Calculated properties

compound	space group	case	method	remark	result	measured
monoclinic SnBaS<sub>2</sub>	P2<sub>1</sub>/c	-1% strain applied along the [010] axis	r²SCAN	-	minimum optical phonon frequency ω<sub>min</sub> at the Γ point (imaginary modes negative) 26.72 cm⁻¹; average ε<sub>∞</sub> 6.323; long-wavelength index of refraction (isotropic average) 2.514	-
AgPt7	Fm-3m	-	GGA-PBEsol	-	G<sub>VRH</sub> 81.85 GPa; E<sub>VRH</sub> 222.8 GPa; elastic constant C<sub>11</sub> 345.6 GPa; elastic constant C<sub>12</sub> 228.8 GPa; elastic constant C<sub>44</sub> 102.6 GPa	-
orthorhombic LaSr	Cmmm	-	DFT-LDA	-	average DOS within approximately ±0.2 eV of the Fermi level 1.610 states/eV per atom; Fermi-surface average of v<sub>F</sub> 2.438 10⁵ m/s	-
Cu3Au-type Cu<sub>3</sub>Pt	-	-	GGA-PBEsol	doubtful: it includes the strain energy of another functional's geometry	ΔH<sub>f</sub> -0.09 eV atom⁻¹	formation enthalpy = -43.19 kJ/mol (powder, direct synthesis calorimetry)
tetragonal Ni<sub>2</sub>FeMn	P4/mmm	biaxially strained by -1% in the (001) plane	MEAM (force field)	-	energy relative to the unstrained structure 1.600 meV per atom; mean in-plane normal stress in the tension-positive convention -2.231 GPa	-
Ca2AsCl	P3m1	-	PET-MAD-S 1.6 (machine-learned potential)	without LO-TO splitting	highest Γ-point phonon frequency 244 cm⁻¹	-
trigonal Se	P3<sub>2</sub>21	biaxially strained by +2% in the (0001) plane	PBE+D3(BJ)	-	computed direct band gap 0.713 eV	unstrained Se (P3221): smallest direct gap = 1.95 eV (at an unstated temperature)
BaCuO2	Cmmm	-	r²SCAN	-	ΔH<sub>f</sub> -1.79 eV atom⁻¹	-
delafossite TaAgN<sub>2</sub>	-	-	GGA-PBE	-	average electron effective mass 0.35 m₀	-
rhombohedral Cu<sub>2</sub>AgCo<sub>2</sub>	R-3m	-	vdW-DF	doubtful: it includes the strain energy of another functional's geometry	ΔH<sub>f</sub> 0.24 eV atom⁻¹	-
rhombohedral MnEuO<sub>2</sub>	R-3m	(0001) in-plane biaxial strain of +2%, no out-of-plane cell relaxation	MACE-MPA-0 (machine-learned potential)	not the ground state	energy relative to the unstrained structure 8.524 meV per atom; mean in-plane normal stress in the tension-positive convention 4.623 GPa	-
tetragonal B<sub>2</sub>NP	P-4m2	-	GGA-PBE	-	length of lattice vector a 2.906 Å; unit cell dimension c 4.154 Å; D<sub>calc</sub> 3.154 g/cm^3; average nearest-neighbor distance 1.740 Å	-
trigonal MoZrN<sub>2</sub>	P-3m1	-	GGA-PBEsol	-	V/N 10.8 Å³ per atom	-
InGaAs2	P3m1	-0.8% biaxial strain in the (0001) plane	r²SCAN	-	V/N 25.3 Å³ per atom	-
orthorhombic Ta<sub>3</sub>HfSi<sub>4</sub>	Pmm2	at 10 GPa	r²SCAN	-	average DOS within approximately ±0.2 eV of the Fermi level 0.367 states/eV per atom	-
monoclinic CoFe<sub>6</sub>	C2/m	-1% strain applied along the [001] axis	GGA-PBE	-	distance from Co to its farthest first-shell neighbor 2.459 Å; average transverse strain 0.242 %	-
HfTi3Si8	Amm2	+4.5% shear strain between [100] and [010]	optB88-vdW	-	average DOS within approximately ±0.4 eV of the Fermi level 0.288 states/eV per atom	-
monoclinic ZnCd<sub>5</sub>S<sub>5</sub>Se	P2	ε = +3% along [001], all other strain components zero	SevenNet-l3i5 (machine-learned potential)	-	energy relative to the unstrained structure 5.053 meV per atom; tension-positive uniaxial stress 2.092 GPa	-
rhombohedral IrRu	R-3m	-	MACE-MPA-0 (machine-learned potential)	-	ΔH<sub>f</sub> 0.00 eV atom⁻¹	-
cinnabar HgTe	-	-	GGA-PBEsol	-	V/N 30.0 Å³ per atom	HgTe (F-43m): volume = 33.85 Å³/atom (diffraction)
anatase-type ZrO<sub>2</sub>	-	-	GW (G0W0 from PBEsol)	-	computed VBM–CBM gap 5.74 eV	ZrO2 (phase not stated): band gap = 5.8 eV (indirect)
bct In	-	-	PBE+D3(BJ)	-	V/N 26.4 Å³ per atom	volume = 25.49 Å³/atom (diffraction)
trigonal SiGe	P3m1	-	GFN1-xTB (tight binding)	-	V/N 23.0 Å³ per atom	-
Pd6AlBBi	P-6	-	PET-OMat-S (machine-learned potential)	without LO-TO splitting	highest Γ-point phonon frequency 389 cm⁻¹	-
rhombohedral GeBi<sub>2</sub>S<sub>2</sub>Te<sub>2</sub>	R3m	-	vdW-DF-cx	-	directionally averaged hole effective mass (harmonic mean) 0.431 m₀	-
orthorhombic Ti<sub>2</sub>HfBa<sub>3</sub>O<sub>9</sub>	Pmm2	-	SCAN	-	computed direct band gap 2.890 eV	-
orthorhombic WNb	Cmmm	-	r²SCAN	-	average DOS within approximately ±0.2 eV of the Fermi level 0.644 states/eV per atom; Fermi-surface average of v<sub>F</sub> 7.269 10⁵ m/s	-
tetragonal PtK<sub>2</sub>H<sub>4</sub>	I4/mmm	-	optB88-vdW	-	G<sub>VRH</sub> 9.13 GPa; E<sub>VRH</sub> 23.52 GPa; elastic constant C<sub>11</sub> 28.14 GPa; elastic constant C<sub>12</sub> 11.87 GPa; elastic constant C<sub>13</sub> 12.73 GPa	-
monoclinic V<sub>4</sub>BaO<sub>8</sub>	C2/m	-	PBE+U	-	V/N 15.3 Å³ per atom	-
CaCu5-type Co<sub>5</sub>La	-	biaxially strained by +1.5% in the (0001) plane	GGA-PBE	-	relative change in the (0001) interplanar spacing -1.548 %	-
ScBN2	P-6m2	-	PET-OMat-S (machine-learned potential)	without LO-TO splitting	highest Γ-point phonon frequency 846 cm⁻¹	-
orthorhombic TiHfO<sub>2</sub>S<sub>2</sub>	Cmmm	at 12 GPa	PBE+U	-	V/N 14.7 Å³ per atom	-